1. ordered CsNaSe0.5Te0.5 (P4mm): PBEsol V/N 35.8 Å^3/atom
2. AuAg2Zn (C2/m): HSE12s V/N 16.9 Å^3/atom
3. ZrNbAl4 (F-43m), +1% biaxial strain parallel to (001): MS0 V/N 16.9 Å^3/atom
4. AgPS (Pnma): r2SCAN V/N 20.8 Å^3/atom
5. Fe3Al (Fm-3m), -1% biaxial strain in the (001) plane: SevenNet-0 (machine-learned potential) V/N 11.8 Å^3/atom
6. CdHgBi2As2 (Pm): AM05 V/N 25.4 Å^3/atom
7. Hf2GeTiO8 (Cmm2): r²SCAN+D3(BJ)-ATM V/N 11.1 Å^3/atom
8. BaTiSe3 (P4mm): PBEsol V/N 24.9 Å^3/atom
9. ordered CdS0.75Te0.25 (Amm2): Stillinger-Weber (force field) V/N 26.9 Å^3/atom
10. PdSi2 (Pnnm): MACE-MPA-0 (machine-learned potential) V/N 16.1 Å^3/atom
11. ordered In0.25Ga0.25Al0.5P (P-42m), under uniaxial strain of +0.8% in the [001] direction: PET-OMAD-S (machine-learned potential) V/N 21.6 Å^3/atom
12. Cd6S5Se (C2/m): PET-OMAD-S (machine-learned potential) V/N 20.2 Å^3/atom
13. CoNi8 (I4/mmm): HISS V/N 11.5 Å^3/atom
14. K2HgBr3Cl (Cm): HSE06 V/N 34.0 Å^3/atom
15. ScGa4N5 (I-4m2): PBEsol V/N 11.9 Å^3/atom
16. SrLaCuIn (F-43m): PBEsol V/N 27.7 Å^3/atom
17. GaB3PAs3 (Cm): SCAN+rVV10 V/N 15.0 Å^3/atom
18. CaMg2Zn3 (P4/mmm): optPBE-vdW V/N 20.2 Å^3/atom
19. V2MoN3 (R32): PBEsol V/N 8.9 Å^3/atom
20. Pb3S2Se (Immm): optB88-vdW V/N 28.5 Å^3/atom
21. Hf2Ti3VIn2C2 (Fmmm): r2SCAN V/N 15.9 Å^3/atom
22. Mg3GeO (Pm-3m): r²SCAN+D3(BJ) V/N 14.4 Å^3/atom
23. La3NAs2 (Immm): PBEsol V/N 24.8 Å^3/atom
24. ordered CdPbP1.5Sb0.5 (C2): r²SCAN+rVV10 V/N 28.8 Å^3/atom
25. Mg2Zn5S5Te2 (R3m): r2SCAN V/N 23.0 Å^3/atom
26. LaPdSn2Si (I4mm): rev-vdW-DF2 V/N 23.8 Å^3/atom
27. SnGe8Pb3 (Pmm2), at 0.5 GPa: HSE06 V/N 27.9 Å^3/atom
28. 3C-carborundum (F-43m), -0.5% biaxial strain parallel to (111): WC V/N 10.2 Å^3/atom; vs measured: unstrained SiC (F-43m): volume 10.35 Å³/atom (diffraction)
29. ordered Ge0.5Si0.5C (P-4m2), +2.4% biaxial strain parallel to (001): PBEsol+D3(BJ) V/N 11.3 Å^3/atom
30. platinum digermanide (PtGe2) (Pnnm): r2SCAN V/N 17.7 Å^3/atom; vs measured: volume 17.39 Å³/atom (diffraction)
31. CdSi (Cmcm): r2SCAN V/N 22.4 Å^3/atom
32. Na2SnZrSe4 (P2/m): AM05 V/N 24.6 Å^3/atom